First-principles data

We ran r2SCAN+D3(BJ)-ATM on hexagonal CsLuSe2 (P63/mmc) and found that its ε(0) is 11.3.

We ran r²SCAN on HfZr5C (Cm) and found that its mean atomic volume is 21.1 Å^3/atom.

When SiS2 (Pna21) is calculated with DFT-LDA, the heat of formation is -0.73 eV/atom. When SiS2 (Ibam) is measured, the formation enthalpy is -250 kJ/mol (298 K, thermochemical tables).

We ran GGA-PBEsol on tetragonal potassium metaniobate (P4mm) (-4.5% [001] uniaxial strain, lateral dimensions fixed) and found that its ΔE vs. the undeformed cell is 19.02 meV/atom.

When hexagonal HfNi6Ge (P-6m2) is calculated with HSE, the computed bandgap energy is 0.00 eV.

We ran r²SCAN on monoclinic AgBSeS (Cc) and found that its ε(0) is 9.3.

When Heusler MnCo2Sn (+1.12% [110]/[001] shear strain) is calculated with r²SCAN, the average DOS within approximately ±0.2 eV of the Fermi level is 0.434 states/eV per atom, the mean Fermi velocity ⟨vF⟩ is 4.848 10⁵ m/s, the spin polarization near the Fermi level is 17.70 %, the maximum atom-resolved spin moment is 3.463 μ_B, the ΔE vs. the undeformed cell is 0.615 meV/atom and the shearing stress (τ) is 1.362 GPa. Measurements on unstrained MnCo2Sn (L2_1, Fm-3m) find an ordered moment of 3.6 μB (for Mn).

When tetragonal Ag2IrNiCu2Al2 (P-4m2) is calculated with r²SCAN, the electrical resistivity at 300 K is 9.0 μΩ cm.

When Ga4AlP3As2 (R3m) is calculated with MACE-MPA-0+D3(BJ) (machine-learned potential), the arithmetic mean of the Voigt and Reuss shear moduli is 40.68 GPa, the polycrystalline Young's modulus (Hill) is 105.2 GPa, the C11 is 149.0 GPa, the C12 is 58.46 GPa, the C13 is 49.26 GPa and the C33 is 153.4 GPa.

When cubic BaSrNb2O6 (Fm-3m) (at 2.5 GPa) is calculated with HSE (remark: without LO-TO splitting), the ω_max(Γ) is 745 1/cm.

We ran HSE on rhombohedral tungsten hemicarbide (R-3m) and found that its average DOS within approximately ±0.2 eV of the Fermi level is 0.338 states/eV per atom and its mean Fermi velocity ⟨vF⟩ is 7.828 10⁵ m/s.

When hexagonal LaFBr2 (P63/mmc) (+1.5% [11-20] uniaxial strain, lateral dimensions fixed) is calculated with HSE06+D3 (remark: without LO-TO splitting), the ω_max(Γ) is 294 1/cm.

When MgZnTh2N4 (Pmm2) is calculated with rVV10+SOC, the bulk modulus B0 is 102 GPa.

We ran r²SCAN on tetragonal HfIr2Ga (I4/mmm) (ε_biax = -2.4% in the (001) plane) and found that its lattice strain perpendicular to the (001) planes is 2.654 %.

We ran GGA-PBEsol on hexagonal Sc3Sn (P63/mmc) and found that its mean atomic volume is 22.0 Å^3/atom.

We ran BEEF-vdW on YPtAu2 (I4/mmm) and found that its mean atomic volume is 19.6 Å^3/atom.

When TiCuB (Cmcm) (-1.5% biaxial strain in the (001) plane) is calculated with DFT-LDA, the mean atomic volume is 10.1 Å^3/atom.

When WAs2 (P63/mmc) is calculated with AM05, the C44 is 60.11 GPa, the νH is 0.309, the longitudinal sound velocity vl (polycrystalline) is 4.380 km/s, the transverse acoustic velocity vT in polycrystalline form is 2.303 km/s and the Debye temperature (elastic) is 288.6 K.

When orthorhombic Al2In2PAsSb2 (Fmm2) (uniaxially strained by -1% along [100]) is calculated with HSE, the lowest optical-branch frequency at the BZ center (negative for an imaginary mode) is 64.26 1/cm.

We ran r2SCAN+rVV10 on tetragonal AgNi2Ga (P4/mmm) and found that its average DOS within approximately ±0.4 eV of the Fermi level is 0.480 states/eV per atom.

We ran HSE on scheelite strontium tungsten oxide (uniaxially strained by +0.75% along [110]) and found that its computed bandgap energy is 6.05 eV.

We ran optB88-vdW on fluorite-type nickel disilicide (+6.75% [110]/[001] shear strain) and found that its average DOS within approximately ±0.2 eV of the Fermi level is 0.324 states/eV per atom, its mean Fermi velocity ⟨vF⟩ is 6.581 10⁵ m/s, its ΔE vs. the undeformed cell is 11.66 meV/atom and its shearing stress (τ) is 4.233 GPa.

When rhombohedral InAl4P3As2 (R3m) (at 4.5 GPa) is calculated with r2SCAN+D3(BJ), the orientationally averaged electronic relative permittivity εr,∞ is 7.954, the static refractive index n(0) averaged over directions is 2.820 and the Δn (ne − no) is 0.024.

We ran PET-OMat-S (machine-learned potential) on LiKHgTe (F-43m) (remark: without LO-TO splitting) and found that its ω_max(Γ) is 145 1/cm.

When monoclinic GeTiO4 (P21/c) is calculated with PBEsol0+SOC, the computed direct gap Eg,dir is 3.917 eV.

When MgAgCu2 (I4/mmm) is calculated with GGA-PBEsol, the average DOS within approximately ±0.2 eV of the Fermi level is 0.297 states/eV per atom, the mean Fermi velocity ⟨vF⟩ is 11.43 10⁵ m/s, the arithmetic mean of the Voigt and Reuss shear moduli is 41.38 GPa, the polycrystalline Young's modulus (Hill) is 110.0 GPa, the C11 is 135.0 GPa and the C12 is 85.82 GPa.

When tetragonal Na3BiSe4 (I-42m) is calculated with MACE-MPA-0 (machine-learned potential), the mean atomic volume is 34.0 Å^3/atom.

When BeZn4SeTe4 (Imm2) is calculated with r²SCAN, the lowest optical-branch frequency at the BZ center (negative for an imaginary mode) is 47.81 1/cm, the orientationally averaged electronic relative permittivity εr,∞ is 7.433 and the static refractive index n(0) averaged over directions is 2.726.

We ran r²SCAN on chalcopyrite zinc germanium diphosphide (I-42d) (ε_biax = -0.5% in the (001) plane) and found that its ΔE vs. the undeformed cell is 0.441 meV/atom and its half-trace of the in-plane stress tensor (compression negative) is -0.716 GPa.

When delafossite YCuO2 (R-3m) (ε_biax = +0.8% in the (0001) plane) is calculated with GGA-PBEsol, the a is 3.540 angstrom, the unit cell dimension c is 16.84 angstrom, the crystallographic density Dx is 5.027 g cm⁻³, the ⟨dNN⟩ is 1.923 angstrom, the shortest Cu–neighbor distance in the first coordination shell is 1.805 angstrom and the largest Cu–ligand distance in the first coordination shell is 1.805 angstrom. In experiments on unstrained YCuO2 (delafossite, R-3m), a = 3.533, c = 17.136 Å.

When rhombohedral Y3N (R-3c) is calculated with GGA-PBEsol, the electrical resistivity at 300 K is 70.4 μΩ cm.

We ran MGGAC on orthorhombic CaLaPdZn2 (Imm2) (ε_biax = +2.4% in the (100) plane) and found that its computed bandgap energy is 0.00 eV.